| crystal | symmetry | theory | average volume per atom [Å³ per atom] | expt. |
|---|---|---|---|---|
| Na2TaNbO6 | Fm-3m | r²SCAN | 12.3 | - |
| monoclinic manganese zinc fluoride Mn3ZnF8 | No. 10 | PBE | 13.3 | - |
| tetragonal rubidium nickel oxide Rb2NiO2 | No. 139 | PBE | 23.7 | volume 22.82 Å³/atom (diffraction) |
| trigonal SnSTe | No. 156 | r2SCAN+D3(BJ) | 27.4 | - |
| fluorite-type cobalt disilicide | No. 225 | PBEsol | 12.5 | volume 12.87 Å³/atom (diffraction) |
| Hf2AsO2Cl | P21 | MACE-MPA-0+D3(BJ) (machine-learned potential) | 15.7 | - |
| monoclinic HgMg4ZnS4Se2 | No. 8 | PBE | 24.4 | - |
| rhombohedral Ga2Al2Sb3As | No. 160 | PET-OMAD-S (machine-learned potential) | 27.4 | - |